Q: What does HSE06+D3 give for GeSi9 [R3m]?
A: The theoretical band gap Eg is 0.88 eV.

Q: What does r2SCAN give for the CoFeSi2 (10-1) surface [P21]?
A: The E_surf is 2.17 J m-2.

Q: What does r2SCAN+rVV10 give for ScSb3Te6 [R-3m]?
A: The compression modulus is 30 GPa.

Q: What does r2SCAN give for Zn2Ge3O8 [P-3]?
A: The V/N is 9.7 Å^3/atom.
When Zn2Ge3O8 (P4332) is measured, the volume is 10.65 Å³/atom (diffraction).

Q: What does r2SCAN give for IrOs [P4/nmm]?
A: The magnetization M is 0.00 μB/atom.

Q: What does r2SCAN give for Ni3Y [P3m1]?
A: The theoretical density is 7.79 g/cm3, the E_hull (compound itself excluded from the hull) is 35 meV/atom, the atomization energy per atom is 4.83 eV per atom and the DOS(EF) is 0.79 per eV per atom.

Task: estimate the r2SCAN+rVV10 result for Ga2Th2KGe2N2 [P-3m1].
Answer: formation energy per atom -0.97 eV per atom

Q: What does r2SCAN give for a neutral vacant O site (Va_O) in Mo8Ni7LiO32 [P2] (at the O-rich extreme)?
A: The ΔEf is 0.51 eV.

Q: What does r2SCAN0 give for Pd7ZnBrF15 [P1]?
A: The formation energy per atom is -1.68 eV per atom.

Q: What does r2SCAN give for Cu2BaSe2 [Pnma]?
A: The theoretical density is 6.47 g/cm3, the E_hull (compound itself excluded from the hull) is 1 meV/atom and the atomization energy per atom is 4.03 eV per atom.

Q: What does HSEsol give for BeZnMgTe3 [P1]?
A: The theoretical direct gap Eg^dir is 3.17 eV, the theoretical band gap in the presence of spin-orbit coupling is 2.70 eV, the theoretical density is 4.88 g/cm3 and the E_hull (compound itself excluded from the hull) is 26 meV/atom.

Task: estimate the r2SCAN result for CrAuO2 [R-3m].
Answer: theoretical density 9.72 g/cm3, E_hull (compound itself excluded from the hull) 49 meV/atom and atomization energy per atom 4.74 eV per atom

Q: What does r2SCAN give for the Nb3Ta2C4 (201) surface [C2/m]?
A: The E_surf is 2.21 J m-2.

Task: estimate the r2SCAN result for the ZrHf2InS6 (001) surface [Cm] (remark: on the second side of (001), next to S and Zr).
Answer: energy barrier for dissociating gaseous H2 on the surface (r²SCAN) 2.17 eV, energy of dissociatively adsorbed H2 with adjacent fragments, using the r²SCAN functional 1.98 eV and transition-state (TS) energy for H2 splitting at the r2SCAN level 2.17 eV

Q: What does r2SCAN give for the wurtzite-derived SnCdN2 (110) surface (remark: may be polar)?
A: The E_surf is 1.45 J m-2.

Q: What does r2SCAN+rVV10 give for In7SiCAs7S32 [P1]?
A: The E_hull (compound itself excluded from the hull) is 122 meV/atom.